DFT results

We ran PBE0@PBE on AlGa3O6 (space group Cm) (-1% biaxial strain in the (010) plane) and found that its calculated minimum direct band gap is 5.329 eV. As measured, Al0.5Ga1.5O3 (alloy, monoclinic beta, C2/m) has a band gap of 5.15 eV (film, XPS energy loss onset).
When CSi2N4 (space group P21/m) is calculated with PBE, the calculated minimum direct band gap is 2.408 eV.
When trigonal Al1 Ga2 N3 (space group P3m1, No. 156) ((11-20) in-plane biaxial strain of -1%) is calculated with PBE, the calculated minimum direct band gap is 2.501 eV. Experimentally, Al1 Ga2 N3 (alloy, P63mc) has a band gap of 4.09 eV (film, photoluminescence peak).
We ran WC on monoclinic ordered Mg2Zr0.5Ti0.5O4 (space group C2/m, No. 12) (+1.5% uniaxial deformation along [001]) and found that its calculated minimum direct band gap is 3.017 eV.